Simulation summary

We ran PET-OMAD-S (machine-learned potential) on Nb₃W (Pmma, No. 51) and found that its frequency of the lowest Γ-point optical mode (negative values denote imaginary frequencies) is 78.84 cm-1. We ran PBE on cubic Laves phase LaAl2 (Fd-3m) and found that its frequency of the lowest Γ-point optical mode (negative values denote imaginary frequencies) is 104.8 cm-1. When In4PAs3 (R3m) is calculated with PBEsol, the frequency of the lowest Γ-point optical mode (negative values denote imaginary frequencies) is 35.06 cm-1. We ran PBE+D3(BJ) on ordered GaTe₀.₂₅Se₀.₅S₀.₂₅ (P3m1, No. 156) ((0001) in-plane biaxial strain of -3%) and found that its frequency of the lowest Γ-point optical mode (negative values denote imaginary frequencies) is 20.27 cm-1. When HfSSe (P3m1, No. 156) is calculated with rev-vdW-DF2, the frequency of the lowest Γ-point optical mode (negative values denote imaginary frequencies) is 99.35 cm-1. We ran vdW-DF on Zn2SSe (R-3m) and found that its frequency of the lowest Γ-point optical mode (negative values denote imaginary frequencies) is -96.08 cm-1. We ran PBE on PbSb2O6 (P-31m) and found that its frequency of the lowest Γ-point optical mode (negative values denote imaginary frequencies) is 68.66 cm-1, its orientationally averaged electronic relative permittivity εr,∞ is 4.442, its isotropically averaged refractive index n(λ → ∞) is 2.107 and its extraordinary minus ordinary refractive index is -0.051. Experimentally, it has a refractive index of 2.092 (at 589 nm, in the basal plane, immersion in Cargille liquids). We ran PBE on ScBN₂ (P3m1, No. 156) (remark: doubtful) and found that its frequency of the lowest Γ-point optical mode (negative values denote imaginary frequencies) is 30.72 cm-1. When In3Al5P8 (Cm) is calculated with GFN1-xTB (tight binding), the frequency of the lowest Γ-point optical mode (negative values denote imaginary frequencies) is 43.37 cm-1. When ordered Cd₀.₅Zn₀.₅S₀.₅Se₀.₅ (P3m1, No. 156) is calculated with PBEsol, the frequency of the lowest Γ-point optical mode (negative values denote imaginary frequencies) is 44.82 cm-1. We ran SevenNet-0+D3(BJ) (machine-learned potential) on In₃ScO₆ (R3, No. 146) and found that its frequency of the lowest Γ-point optical mode (negative values denote imaginary frequencies) is 124.8 cm-1. We ran SevenNet-l3i5+D3(BJ) (machine-learned potential) on Ti₂HfBa₃O₉ (P4mm, No. 99) (remark: doubtful) and found that its frequency of the lowest Γ-point optical mode (negative values denote imaginary frequencies) is -256.3 cm-1. When half-Heusler CoNbSb is calculated with rVV10, the frequency of the lowest Γ-point optical mode (negative values denote imaginary frequencies) is 181.2 cm-1. We ran MACE-MPA-0 (machine-learned potential) on NbBa₂BiO₆ (P4/mmm, No. 123) and found that its frequency of the lowest Γ-point optical mode (negative values denote imaginary frequencies) is -255.9 cm-1. We ran SevenNet-l3i5 (machine-learned potential) on ordered Ba₀.₅Sr₀.₅TiO₃ (Amm2, No. 38) and found that its frequency of the lowest Γ-point optical mode (negative values denote imaginary frequencies) is -40.58 cm-1. We ran PET-MAD-S 1.6 (machine-learned potential) on Na₂K₂PBr (P4mm, No. 99) and found that its frequency of the lowest Γ-point optical mode (negative values denote imaginary frequencies) is 53.61 cm-1.